Simulation summary

Task: estimate the r²SCAN result for BeTe₂Zn [No. 115] (+1.5% uniaxial strain along [001], other dimensions held).
Answer: calculated smallest direct gap 2.514 eV

Q: What does HSE06+D3(BJ) give for LuBrI2 [P21/m] (+1.5% biaxial strain in the (010) plane, other dimensions held)?
A: The calculated E_gap is 3.36 eV.

Q: What does GGA-PBEsol give for zinc blende beryllium telluride (+2.25% shear strain between [110] and [001]) (remark: without LO-TO splitting)?
A: The highest optical phonon frequency at Γ is 479 cm-1.
In the lab, BeTe (F-43m) shows a highest zone-centre phonon of 461 cm⁻¹ (film, Raman scattering).

Q: What does PET-OMat-S (machine-learned potential) give for GaMg₆NTl [No. 216]?
A: The B_0 is 49 GPa.

Q: What does HSE give for ordered Ca₂Ta₀.₅Nb₀.₅N₃ [No. 5] (remark: without LO-TO splitting)?
A: The highest optical phonon frequency at Γ is 787 cm-1.

Task: estimate the PET-MAD-S 1.6+D3(BJ) (machine-learned potential) result for Al₄BiInSb₄ [No. 8] (remark: without LO-TO splitting).
Answer: highest optical phonon frequency at Γ 318 cm-1

Task: estimate the r²SCAN result for Cu2SnS3 [Imm2] (+2% biaxial strain in the (001) plane).
Answer: lowest zone-center optical phonon frequency (negative if imaginary) 64.53 cm-1

Q: What does HISS give for Cu₄PtTa [No. 216] (remark: without LO-TO splitting)?
A: The highest optical phonon frequency at Γ is 385 cm-1.

Q: What does PBEsol+D3(BJ) give for β-beryllia?
A: The cell volume per atom is 7.2 A^3/atom.
Experiment gives BeO (P42/mnm) a volume of 6.97 Å³/atom (diffraction).

Task: estimate the HISS result for Al₃BN₂P₂ [No. 115].
Answer: calculated E_gap 1.41 eV

Task: estimate the HSE result for Na3WO3F3 [R3] (+2.4% uniaxial strain along [0001]).
Answer: calculated E_gap 6.18 eV

Q: What does GGA-PBEsol give for AsTeY₂ [No. 160] (on the lattice of Sc2AsTe)?
A: The bulk resistivity × MFP, basal plane is 15.24 10⁻¹⁶ Ω m² and the ρλ figure of merit for c-axis transport is 65.61 10⁻¹⁶ Ω m².

Q: What does mTASK give for ordered W₀.₅Mo₀.₅Se₁.₂₅Te₀.₇₅ [No. 156]?
A: The electron effective mass m* is 0.90 mₑ.

Task: estimate the GGA-PBEsol result for BeS₅Zn₄ [No. 160].
Answer: optical birefringence (extraordinary minus ordinary) 0.015

Task: estimate the HSE result for FeSe₂Zn [No. 115] (remark: not the ground state).
Answer: net magnetization 1.00 μB/atom

Q: What does r²SCAN give for CaPd2PSi [I4mm]?
A: The 300 K lattice-scattering resistivity in the basal plane is 36.69 uOhm cm, the ρ_ph(300 K) along c is 15.28 uOhm cm, the dimensionless electron–phonon coupling λ_el-ph is 0.448 and the electron mean free path at 300 K is 7.318 nm.